Calculated properties

- trigonal In3Al3PAs5 (space group P3m1), -1.5% (0001) biaxial strain: DFT-LDA lattice constant a 4.042 Å, lattice constant c 20.31 Å, density 4.802 g/cm³, mean distance to the nearest neighbour 2.462 Å, shortest distance from In to its first shell of neighbours 2.545 Å, longest distance from In to its first shell of neighbours 2.607 Å
- monoclinic HfZr3TiN5 (space group Cm), -2.4% [001] uniaxial strain: DFT (PBEsol) volume 11.1 Å³ per atom
- vacancy-ordered double perovskite Rb2SnBr6 (space group Fm-3m), at 1 GPa: DFT (PBEsol) lattice constant a 10.40 Å, density 4.537 g/cm³, mean distance to the nearest neighbour 2.844 Å, shortest distance from Sn to its first shell of neighbours 2.606 Å, longest distance from Sn to its first shell of neighbours 2.606 Å, change in volume -6.102 % [experiment: Rb2SnBr6 (Fm-3m) at ambient pressure: a = 10.678 Å (powder X-ray diffraction)]
- monoclinic H2NiO2 (space group C2/m): PBE0 calculated band gap 5.22 eV [experiment: H2NiO2 (P-3m1): band gap = 3.5 eV (powder, UV-Vis diffuse reflectance edge)]
- KLaC2O6 (space group Cm): DFT (PBEsol) volume 13.4 Å³ per atom
- orthorhombic Hf4CN3 (space group Cmmm), uniaxial [100] strain of +3%, laterally clamped: DFT (PBEsol) mean distance to the nearest neighbour 2.256 Å, shortest distance from Hf to its first shell of neighbours 2.247 Å, longest distance from Hf to its first shell of neighbours 2.316 Å
- CuPt-type In0.5Ga0.5As, +1.5% [0001] uniaxial strain: vdW-DF-cx calculated band gap 0.00 eV [experiment: In0.5Ga0.5As (alloy, F-43m): band gap = 0.72 eV (polycrystal, 300 K, direct, n = 5e16 to 2.5e18 cm-3, photoconductivity)]
- La2TiFeO6 (space group Amm2): DFT (PBE) (remark: doubtful) mean electron effective mass 5.51 electron masses
- rhombohedral ordered AlAs0.25Sb0.75 (space group R3m), +1% (0001) biaxial strain: DFT (PBEsol) lowest optical phonon at the zone centre (negative if imaginary) 42.25 cm⁻¹
- CrRu2Si (space group Fm-3m): DFT (PBEsol) (remark: not the ground state; without LO-TO splitting) highest zone-center phonon frequency 305 cm⁻¹
- Pb2ZrSnO6 (space group P4/mmm): DFT (PBEsol) (remark: doubtful) hole mass (harmonic mean over directions) 1.652 m_e
- orthorhombic ordered Sn0.5Ge0.5 (space group Fmmm), under +1.2% shear between [100] and [010]: DFT (PBEsol) density of states within about 0.2 eV of the Fermi level 0.378 states/eV per atom, mean Fermi velocity 9.145 10⁵ m/s
- monoclinic Cs2SiSe3 (space group C2/m): hybrid DFT (HSE06) calculated smallest direct gap 3.251 eV
- monoclinic Ta3VO8 (space group P2/m), +2% (001) biaxial strain: HSEsol largest spin moment on one atom 2.247 μB
- cubic TiS2 (space group Fd-3m): GFN1-xTB (tight binding) (remark: without LO-TO splitting) highest zone-center phonon frequency 334 cm⁻¹
- tetragonal Mn2AgAl (space group P4/mmm), magnetic moments reversed on every other (100) plane: DFT (r2SCAN) (remark: doubtful: it includes the strain energy of another functional's geometry) energy relative to the ferromagnetic start 57.42 meV per Mn atom
- tetragonal Sr2CdFeO4 (space group I4/mmm), -2.4% biaxial strain parallel to (100), zero out-of-plane strain: PET-OMat-S (machine-learned potential) energy relative to the unstrained cell 11.76 meV/atom, mean in-plane stress, positive in tension -5.447 GPa
- AlInN2 (space group Cm): DFT (PBEsol) mean distance from the Al site to its 6 nearest neighbours 2.111 Å
- tetragonal YBa2TaO6 (space group P4/mmm), under 12 GPa pressure: DFT (PBE) calculated smallest direct gap 0.389 eV [experiment: YBa2TaO6 (Fm-3m) at ambient pressure: band gap = 4.6 eV (powder, diffuse reflectance)]
- monoclinic In6N5Sb (space group Cm): DFT (r2SCAN) mean distance from the Sb site to its 4 nearest neighbours 2.672 Å
- Cr3GaO (space group Pm-3m), at 15 GPa: vdW-DF-cx density of states within about 0.2 eV of the Fermi level 0.856 states/eV per atom
- cubic Fe2Co2SbAs (space group F-43m): DFT (PBE) largest spin moment on one atom 2.890 μB
- cubic Rh2Bi (space group Fm-3m): DFT (r2SCAN) bulk modulus 148 GPa
- orthorhombic K2BaSi4 (space group Ima2), -0.75% (001) biaxial strain: DFT (PBE) energy relative to the unstrained cell 0.336 meV/atom, mean in-plane stress, positive in tension -0.237 GPa
- TiNbS4 (space group Cmmm): DFT (PBEsol) density 3.845 g/cm³, mean distance to the nearest neighbour 2.378 Å, lattice constant a 8.308 Å, lattice constant b 8.426 Å, lattice constant c 3.319 Å, mean distance from the S site to its 3 nearest neighbours 2.412 Å
- rhombohedral ZrTaGe2 (space group R-3m): DFT (r2SCAN) (remark: doubtful: it includes the strain energy of another functional's geometry) formation energy -0.42 eV per atom
- cubic Ba2NiCdC6 (space group Fm-3m): DFT (PBEsol) (remark: doubtful) net magnetic moment 0.27 μB per atom
- Hf2Ag (space group I4/mmm): LAK density of states within about 0.2 eV of the Fermi level 0.324 states/eV per atom, mean Fermi velocity 5.480 10⁵ m/s
- Ca5ZnO6 (space group P-6m2), +3% biaxial strain in the (0001) plane: rigid-ion Morse (force field) energy relative to the unstrained cell 15.94 meV/atom, mean in-plane stress, positive in tension 4.857 GPa
- Pb3Sn2O7 (space group Cmcm): PBE0@PBE calculated band gap 3.95 eV
- tetragonal Co2Ni3Cu3 (space group P4mm), -1% (110) biaxial strain: DFT (PBEsol) (remark: doubtful) density of states within about 0.2 eV of the Fermi level 1.046 states/eV per atom, largest spin moment on one atom 1.588 μB, energy relative to the unstrained cell 1.439 meV/atom
- fcc Ti: LAK volume 18.3 Å³ per atom [experiment: Ti (P63/mmc): volume = 17.66 Å³/atom (diffraction)]